DFT results

Hg3Zn3S5Se in P3m1, +2% biaxial strain in the (0001) plane by Stillinger-Weber (force field) -> strain-induced change in total energy 6.912 meV atom⁻¹, average in-plane stress (tensile positive) 2.425 GPa
Cs4CdPb3Br12 in Im-3m, (001) biaxial strain, ε∥ = +2.4%, ε⊥ = 0 by DFT-r2SCAN -> calculated bandgap energy 2.0 eV
Al in Fm-3m by rSCAN -> average DOS within approximately ±0.2 eV of the Fermi level 0.369 states/eV per atom, structural energy difference relative to the P63/mmc form -17.62 meV atom⁻¹
Ga3InO6 in Cm, at 4 GPa by optB88-vdW -> calculated bandgap energy 1.7 eV [experiment: (In0.25Ga0.75)2O3 (alloy): band gap = 4.55 eV (film)]
ZrTi2N3 in P-3m1, +3% biaxial strain in the (10-10) plane, other dimensions held by DFT-PBEsol -> mean nearest-neighbour (NN) spacing 2.167 angstrom, shortest N–neighbor distance in the first coordination shell 2.147 angstrom, distance from nitrogen to the furthest atom in its first coordination sphere 2.289 angstrom
LaScO3 in P3m1 by DFT-HSE06 -> calculated bandgap energy 5.1 eV [experiment: LaScO3 (Pnma): band gap = 6.0 eV (onset of optical conductivity)]
cubic perovskite PbSnO3 by GLLB-SC -> calculated minimum direct energy gap 4.636 eV [experiment: PbSnO3 (Fd-3m): band gap = 2.8 eV (powder, UV-vis diffuse reflectance)]
15R-SiC in R3m, +1% uniaxial deformation along [0001] by GFN1-xTB (tight binding) -> electron effective mass m* 0.55 m_e [experiment: unstrained SiC (15R, R3m): electron mass = 1 m_e]
VRh2Sn in I4/mmm, biaxially strained by +1% in the (001) plane by DFT (LDA) -> total magnetic moment per atom 0.3 μB per atom
Ti2V2S7Se in Pm by r2SCAN+rVV10 -> calculated bandgap energy 0.0 eV
PtNiGe2 in P2_1/m, (001) biaxial strain, ε∥ = +1.5%, ε⊥ = 0 by optB88-vdW -> calculated bandgap energy 0.0 eV
Ag2PbGeO4 in P-3m1, at 4 GPa by PBE+D3 -> average DOS within approximately ±0.2 eV of the Fermi level 0.350 states/eV per atom
cubic perovskite LaAlO3 by DFT-PBE (remark: doubtful) -> directionally averaged hole effective mass (harmonic mean) 0.913 m_e
KHgI3 in Pm-3m by DFT-PBEsol -> average DOS within approximately ±0.2 eV of the Fermi level 0.250 states/eV per atom
Sc2O3 in R-3c, under uniaxial strain of -3% in the [1-100] direction, other dimensions fixed by rigid-ion Morse (force field) -> frequency of the lowest Γ-point optical mode (negative values denote imaginary frequencies) 273.4 cm⁻¹
BaMgAsCl in P4/nmm by MACE-MPA-0 (machine-learned potential) -> K0 36 GPa
Na2H8AsPO10 in Pm, at 9 GPa by DFT-r2SCAN -> calculated bandgap energy 5.5 eV
Sr3Fe2O5Br2 in I4/mmm by DFT-PBE (remark: doubtful: it includes the strain energy of another functional's geometry) -> formation energy from the elements -2.1 eV/atom
rhombohedral BiFeO3 in R3c by DFT-PBEsol -> calculated minimum direct energy gap 1.090 eV
Ta4Nb4SiCN4 in C222, -3% biaxial strain in the (001) plane by DFT-PBEsol -> calculated bandgap energy 0.0 eV
NaSb in P21/c, -2.4% biaxial strain in the (100) plane by DFT-PBEsol -> electron effective mass m* 0.25 m_e
Ge in Pm-3m, at 10 GPa by DFT-PBEsol -> K0 125 GPa [experiment: Ge (4-coordinated, Fd-3m) at ambient pressure: bulk modulus = 75 GPa]
tetragonal BiOCl in P4/nmm, at 6 GPa by PBE+D3(BJ) -> calculated minimum direct energy gap 2.961 eV [experiment: BiOCl (P4/nmm) at ambient pressure: smallest direct gap = 3.5 eV (298 K, optical absorption)]
ordered Sb1.5As3.5Ga2 in R3m by PET-MAD-S 1.6 (machine-learned potential) (remark: doubtful: the cells may differ in a second way, such as a distortion that only some of them made, so their differences needn't come from the stated change) -> frequency of the lowest Γ-point optical mode (negative values denote imaginary frequencies) 25.61 cm⁻¹